Calculated properties

ordered Mg0.5Zn0.5O [R-3m, #166]
functional: r2SCAN
volume per atom: 9 Å^3/atom

Ba7Co2O10 [Cmce, #64]
functional: r2SCAN
volume per atom: 18 Å^3/atom

B2FeV [Amm2, #38]
functional: r2SCAN
volume per atom: 9 Å^3/atom

BeGaAsTe [R3m]
functional: r2SCAN+rVV10
volume per atom: 22 Å^3/atom

F8NaNi2 [P-1, #2]
functional: r2SCAN+rVV10
volume per atom: 12 Å^3/atom

Ca3F3N [Pm-3m, #221]
functional: r2SCAN
volume per atom: 16 Å^3/atom

Bi2Ru2O7 (bismuth ruthenate) [Fd-3m, #227]
functional: PBEsol
volume per atom: 12 Å^3/atom

NaGaH4 (sodium gallium hydride) [Ama2, #40]
functional: r2SCAN
volume per atom: 13 Å^3/atom
experiment: NaGaH4 (Cmcm): volume = 13.32 Å³/atom (diffraction)

FeH2In3O7 [R3m, #160]
functional: r2SCAN+rVV10
volume per atom: 11 Å^3/atom

LiPrTiO4 [P4/nmm]
functional: r2SCAN
volume per atom: 12 Å^3/atom

F6K2MgMn [P4/mmm, #123]
functional: r2SCAN+U
volume per atom: 14 Å^3/atom

Cs4Pd2Sn9 [I4, #79]
functional: PBE
volume per atom: 51 Å^3/atom

CoSnO3 (cobalt metastannate) [R3c, #161]
functional: r2SCAN+U
volume per atom: 11 Å^3/atom

CuHfKS3 [Cmcm, #63]
functional: PBE
volume per atom: 22 Å^3/atom

Mg4N6Sr3Zn2 [P-3m1, #164]
functional: r2SCAN
volume per atom: 14 Å^3/atom

Cl6K2MnNi [P4/mmm, #123]
functional: r2SCAN+U+rVV10
volume per atom: 23 Å^3/atom

Ir2P2Y [P4/nmm, #129]
functional: r2SCAN
volume per atom: 16 Å^3/atom

ZrGe2 (zirconium digermanide) [Cmcm, #63]
functional: PBE
volume per atom: 18 Å^3/atom
experiment: volume = 17.78 Å³/atom (diffraction)

BrCl3CsMn [R3, #146]
functional: r2SCAN+U+rVV10
volume per atom: 31 Å^3/atom

AlCdCsSe3 [P2221, #17]
functional: r2SCAN
volume per atom: 30 Å^3/atom

Cs2PdBr6 (cesium hexabromopalladate(IV)) [P63mc, #186]
functional: HSEsol
volume per atom: 33 Å^3/atom

Mn5O8 [C2/m, #12]
functional: r2SCAN+U
volume per atom: 11 Å^3/atom
experiment: volume = 10.42 Å³/atom (diffraction)

O4PoPt [P21/c, #14]
functional: r2SCAN+rVV10
volume per atom: 13 Å^3/atom

AgCsSe4W [I-4, #82]
functional: HSEsol
volume per atom: 30 Å^3/atom